DFT results

PBEsol run on monoclinic InAuS3 [Cc], (001) biaxial strain, ε = -1.5% finished: energy relative to the unstrained structure = 2.160 meV/atom, average in-plane stress (σ_xx + σ_yy)/2 (tensile > 0) = -0.803 GPa
rev-vdW-DF2 run on rhombohedral TlGaSeTe [R3m] finished: D(E) averaged from about 0.2 eV below to about 0.2 eV above E_F = 0.131 states/eV per atom
HSE06+D3(BJ)-ATM run on Cu2GaScO4 [P-3m1] finished: theoretical E_gap = 2.48 eV
PBE run on hexagonal MnFe2Pt [P-6m2] (remark: doubtful) finished: atomic volume = 12.6 A^3/atom
r2SCAN run on SnPb2Si3Ge6 [P31m], -2.4% biaxial strain in the (0001) plane (remark: without LO-TO splitting) finished: highest-frequency Γ mode without LO–TO splitting = 368 cm-1
LDA run on pyrite copper disulfide, -2% [111] uniaxial strain finished: D(E) averaged from about 0.4 eV below to about 0.4 eV above E_F = 0.496 states/eV per atom
r2SCAN+D3(BJ) run on CdZnTe2 [P3m1] (remark: doubtful: it includes the strain energy of another functional's geometry) finished: heat of formation = -0.50 eV per atom
vdW-DF-C09 run on C54 titanium disilicide finished: D(E) averaged from about 0.2 eV below to about 0.2 eV above E_F = 0.368 states/eV per atom
PBE run on trigonal TaSi2C3 [P3m1] finished: D(E) averaged from about 0.2 eV below to about 0.2 eV above E_F = 0.394 states/eV per atom
PBE+D3(BJ) run on TaPtS2Se2 [P-3m1], +0.5% biaxial strain in the (0001) plane finished: a-axis lattice constant = 3.529 Å, lattice parameter c = 10.99 Å, calculated density = 8.377 g/cm3, ⟨d_NN⟩ = 2.496 Å, shortest Pt–neighbor distance in the first coordination shell = 2.383 Å, longest Pt–neighbour distance in the first coordination sphere = 2.383 Å
PBE+U run on VSn3O8 [P2] finished: net magnetic moment μ = 0.08 μB/atom
PBEsol run on trigonal Hf3ZrNb2N6 [P3m1] finished: atomic volume = 11.2 A^3/atom
PBE+D3(BJ) run on trigonal In3GaSe4 [P3m1] finished: heat of formation = -0.48 eV per atom
rev-vdW-DF2 run on orthorhombic NbWCN [Pmm2] finished: D(E) averaged from about 0.2 eV below to about 0.2 eV above E_F = 0.114 states/eV per atom
PBE run on trigonal W3VSe8 [P3m1] finished: net magnetic moment μ = 0.07 μB/atom
PBE0@PBE run on KAu3S2 [C2/m], +2.25% uniaxial strain along [001] finished: theoretical E_gap = 2.78 eV
HSE06 run on CdCl2-type NiCl2 [R-3m] finished: maximum site-projected spin moment = 1.635 μB [experiment: ordered moment = 2.11 μB (for Ni)]
revPBE run on anatase titanium dioxide [I41/amd], relaxed from anatase (remark: doubtful: it includes the strain energy of another functional's geometry) finished: heat of formation = -2.89 eV per atom [experiment: formation enthalpy = -941.4 kJ/mol (anatase, 298 K)]
HSE06@PBE run on thortveitite-type indium disilicate, +1.2% [100] uniaxial strain finished: theoretical lowest direct band-gap energy E_dir = 4.681 eV
MACE-MPA-0 (machine-learned potential) run on orthorhombic IrMoO5 [Amm2] finished: atomic volume = 13.6 A^3/atom
GW (G₀W₀@PBEsol) run on trigonal InGa3TeSe3 [P3m1] finished: theoretical E_gap = 0.76 eV
PBE run on monoclinic Ag2H2OS [Pm] (remark: doubtful: it includes the strain energy of another functional's geometry) finished: heat of formation = -0.26 eV per atom
LAK run on rhombohedral Ge2ZrSnO6 [R3m], (10-10) biaxial strain, ε = +2% finished: energy relative to the unstrained structure = 5.755 meV/atom, average in-plane stress (σ_xx + σ_yy)/2 (tensile > 0) = 3.468 GPa
PBE run on rhombohedral ScGaO3 [R32], (0001) biaxial strain, ε = +2% finished: (0001) out-of-plane strain = -1.674 %